DFT results

| Compound | Space group | System | Functional | Remark | Result | expt. |
|---|---|---|---|---|---|---|
| Ca2La4CoNi3 | Cm | -2% biaxial strain in the (001) plane | PET-OMat-S (machine-learned potential) | - | energy relative to the unstrained structure 4.349 meV per atom; direction-averaged in-plane stress σip (positive for tension) -1.335 GPa | - |
| cubic RhW3 | Fm-3m | - | PBEsol | - | enthalpy of formation 0.24 eV atom⁻¹ | - |
| rhombohedral CeNaS2 | R-3m | - | r2SCAN | - | computed energy band gap 0.84 eV | - |
| CdZn4S3Te2 | R3m | +0.75% biaxial strain in the (11-20) plane | PBEsol | - | computed lowest direct bandgap 0.231 eV | - |
| tetragonal CeO4Sn | P4/mmm | (001)-plane biaxial strain: -4.5% | HSE06 | - | computed lowest direct bandgap 2.490 eV; energy relative to the unstrained structure 81.83 meV per atom; direction-averaged in-plane stress σip (positive for tension) -25.76 GPa | - |
| Ta4Nb3 | I4/mmm | - | PBEsol | - | compression modulus 197 GPa | - |
| orthorhombic Al6As5P | C222 | - | PET-OMAD-S (machine-learned potential) | - | enthalpy of formation -0.45 eV atom⁻¹ | - |
| WSi5C6 | P3m1 | - | PBEsol | - | compression modulus 227 GPa | - |
| SnHf2SiO8 | Cmmm | - | PET-OMAD-S (machine-learned potential) | - | shear modulus (VRH average) 110.4 GPa; Hill Young's modulus EH 284.2 GPa; isotropic Poisson ratio (VRH) 0.287; vL (polycrystal) 6.860 km s⁻¹; transverse elastic wave velocity in the polycrystal 3.748 km s⁻¹; θD^el 557.5 K | - |
| cubic AlLaMgY | F-43m | - | r2SCAN | without LO-TO splitting | highest Γ-point phonon frequency 219 cm⁻¹ | - |
| CsAgF5 | C2/m | - | MS1 | doubtful: it includes the strain energy of another functional's geometry | enthalpy of formation -1.55 eV atom⁻¹ | - |
| tetragonal CuHfTi | I4mm | - | PET-OMat-S (machine-learned potential) | - | second-order elastic constant C44 71.54 GPa; isotropic Poisson ratio (VRH) 0.304; vL (polycrystal) 4.433 km s⁻¹; transverse elastic wave velocity in the polycrystal 2.353 km s⁻¹; θD^el 304.1 K | - |
| tetragonal Cu3Mo3Pt2 | P-4m2 | - | HSE06 | - | mean atomic volume 14.1 Å³/atom | - |
| B2 AlIr | Pm-3m | - | PET-OMAD-S (machine-learned potential) | - | compression modulus 227 GPa | - |
| wurtzite BeO | - | +2.25% [1-100]/[11-20] shear strain | HSE06 | - | computed energy band gap 9.55 eV | unstrained BeO (P63mc): band gap = 10.6 eV |
| tetragonal FePd | I41/amd | under biaxial strain of +1% in the (001) plane, other dimensions fixed | LDA | - | magnetic moment per atom 1.57 μ_B/atom | unstrained FePd (alloy, Fm-3m): saturation moment per atom = 1.685 μB (magnetic induction) |
| CoCu5 | P4/mmm | - | MACE-MPA-0 (machine-learned potential) | - | second-order elastic constant C44 83.65 GPa; isotropic Poisson ratio (VRH) 0.332; vL (polycrystal) 4.856 km s⁻¹; transverse elastic wave velocity in the polycrystal 2.434 km s⁻¹; θD^el 356.4 K | - |
| In3GaAlSb5 | R3m | +3% shear strain between [0001] and [1-100] | HSE12s+SOC | doubtful: the gap is so narrow that the bands may be crossed or inverted | computed energy band gap 0.11 eV | - |
| rhombohedral B2CaHfO6 | R-3c | - | r²SCAN+rVV10 | - | enthalpy of formation -3.23 eV atom⁻¹ | - |
| tetragonal AlMg2Rh4Si | P4/mmm | - | PBEsol | - | enthalpy of formation -0.83 eV atom⁻¹ | - |
| tetragonal HfO2 | P42/nmc | +3% uniaxial deformation along [001] | HSE06+BSE | - | lowest direct exciton binding energy 0.411 eV; index of refraction at 589 nm (excitons included) 2.239 | unstrained HfO2 (phase not stated): refractive index = 1.95 (infrared) |
| cubic Co4CuNi | F-43m | - | LDA | - | electronic density of states near the Fermi level (within about 0.2 eV) 1.642 states/eV per atom; spin polarization near EF -69.74 %; maximum spin magnetic moment on a single atom 1.641 Bohr magnetons | - |
| tetragonal ordered Mg0.5Cd0.5Te | P-4m2 | at p = 1 GPa | PET-MAD-S 1.6 (machine-learned potential) | - | mean atomic volume 33.5 Å³/atom | - |
| AlB2-type CaSi2 | - | - | HSE06 | - | min. optical phonon freq. at Γ (imag. as negative) -87.71 cm⁻¹ | - |